DFT results

Calculations on SbRhF6 (space group R-3) with SevenNet-0 (machine-learned potential) yield a volume per atom of 15 Å3/atom. Calculations on NaHgBiS4 (space group I-4, #82) with DFT (LDA) yield a volume per atom of 27 Å3/atom. Calculations on kesterite Cu2ZnGeS4 (space group I-4, #82) with DFT-r2SCAN yield a volume per atom of 19 Å3/atom. Calculations on AlB2-type CaSi2 (space group P6/mmm) (at 10 GPa) with MACE-MPA-0 (machine-learned potential) yield a volume per atom of 18 Å3/atom. Experiment gives CaSi2 (P-3m1) at ambient pressure a volume of 22.25 Å³/atom (diffraction). Calculations on Ba4Ir2Pt2C3N (space group Fmmm, #69) with DFT-PBEsol yield a volume per atom of 21 Å3/atom. Calculations on BaCdAg2Zn (space group F222, #22) with SevenNet-l3i5 (machine-learned potential) yield a volume per atom of 26 Å3/atom. With DFT-HSE06, we obtain for TaNb2N3 (space group P31m, #157) a volume per atom of 13 Å3/atom. With DFT (LDA), we obtain for InGaP2 (space group Cmmm, #65) (6 GPa) a volume per atom of 22 Å3/atom. Calculations on Nb2CuRh (space group C2/m, #12) with PET-OMat-S (machine-learned potential) yield a volume per atom of 16 Å3/atom. Calculations on CuInSiSe4 (space group I-4, #82) with DFT-r2SCAN yield a volume per atom of 25 Å3/atom. With rigid-ion Morse (force field), we obtain for MgZn3O4 (space group Cmmm, #65) a volume per atom of 9 Å3/atom. With r²SCAN+SOC, we obtain for CsMgH3 (space group R-3m, #166) a volume per atom of 17 Å3/atom. Calculations on ScAgSn (space group P6_3mc, #186) with DFT-PBEsol yield a volume per atom of 21 Å3/atom. Experimentally, ScAgSn (P-62m) has a volume of 20.94 Å³/atom (293 K, diffraction). With DFT-r2SCAN, we obtain for TiNbAlC (space group P-3m1) a volume per atom of 14 Å3/atom. Calculations on Ti5MoAl2C4 (space group P-3m1, #164) with DFT-r2SCAN yield a volume per atom of 13 Å3/atom. Calculations on MnFe2Pt3 (space group P4/mmm) with PET-OMat-S (machine-learned potential) (remark: not the ground state) yield a volume per atom of 15 Å3/atom.